Calculated properties

compound, space group, system, functional, remark, result, experiment
Kr, P63/mmc, -, LDA, -, V/N 37.8 Å^3/atom, -
Sc4As2Se3, C2/m, +3% uniaxial strain along [010], HSE06, -, longest As–X distance (X = first-shell neighbor) 2.671 Å; mean strain normal to the load axis -0.670 %, -
intermetallic MnRh5Cu2, I4/mmm, +1.6% biaxial strain in the (100) plane, r2SCAN, -, cell length c 14.89 Å; density 10.79 g/cm³; avg. NN distance rNN 2.627 Å; min. Rh–1NN distance 2.618 Å; longest Rh–X distance (X = first-shell neighbor) 2.703 Å; lattice strain perpendicular to the (100) planes -1.816 %, -
Cr8N, P42/mnm, on the lattice of V8N, PBEsol, -, elastic stiffness coefficient c33 317.7 GPa; elastic stiffness coefficient c44 76.67 GPa; Voigt-Reuss-Hill Poisson ratio ν_VRH 0.261; vL (polycrystal) 6.378 km/s; isotropic aggregate VS 3.626 km/s; elastic Debye temperature θD 522.4 K, -
TaMo6, Fmmm, -, PET-MAD-S 1.6 (machine-learned potential), without LO-TO splitting, highest phonon wavenumber at q = 0 (without LO–TO splitting) 214 cm-1, -
YMnNi4, F-43m, -, PBEsol, -, net magnetization 0.90 μB per atom, -
Cd2Zn4S2TeSe3, Cm, -1% uniaxial strain along [001], PBEsol, -, V/N 24.0 Å^3/atom, -
double perovskite Ba2YSbO6, Fm-3m, -, SCAN+rVV10, -, V/N 14.8 Å^3/atom, -
vanadium molybdenum selenide V2MoSe6, P-6m2, +1% uniaxial strain along [11-20], r2SCAN+rVV10, -, largest atomic spin magnetic moment 1.131 μ_B; strain energy per atom 0.864 meV/atom; uniaxial stress (tension positive) 1.329 GPa, -
SrLa2ZrO6, R-3, -, SevenNet-l3i5 (machine-learned potential), -, bulk modulus B0 92 GPa, -
Ag2CdSiSe2Te2, Fmm2, +2% biaxial strain in the (001) plane, TM, -, calculated Eg^dir 0.321 eV, -
lithium chromium oxide LiCrO2, C2/m, -, PBEsol, -, net magnetization 0.00 μB per atom, -
N, P21, at 4 GPa, B1WC, -, calculated Eg^dir 8.279 eV, "N2 (Pa-3): optical gap = 8.5 eV (film, 6 K, VUV absorption)"
Ag2Te2S, C2/m, -3% uniaxial strain along [010], r2SCAN, -, density of states within about 0.2 eV of the Fermi energy 0.399 states/eV per atom; strain energy per atom 1.402 meV/atom; uniaxial stress (tension positive) -0.633 GPa, -
intermetallic Mn3Fe9NiPd2, Cm, on the lattice of Mn3Fe9Co2Ni, PBEsol, doubtful, net magnetization 0.13 μB per atom, -
YCrFeCoC, Pmmm, "-4.5% biaxial strain in the (001) plane, other dimensions held", LDA, doubtful, strain energy per atom 81.16 meV/atom; average in-plane stress (σxx + σyy)/2 (tensile > 0) -26.68 GPa, -